DFT results

| formula | symmetry | system | theory | result | experiment |
|---|---|---|---|---|---|
| GaInN₂ | Cm, monoclinic | - | SCAN | calculated energy gap 0.76 eV | In0.5Ga0.5N (alloy, wurtzite, P63mc): band gap = 1.75 eV (film, 295 K, optical absorption) |
| Zn₃CdS₂Te₂ | Cmm2, orthorhombic | - | PET-OMAD-S (machine-learned potential) | volume per atom 24.7 Å3/atom | - |
| gold (Au) | - | (311) surface slab, roughly 9 Å in thickness, outermost Au sites occupied by Al | GGA-PBE | work function 4.55 eV | - |
| Al₄Ti | R3̄m, rhombohedral | - | EAM (force field) | volume per atom 16.5 Å3/atom | - |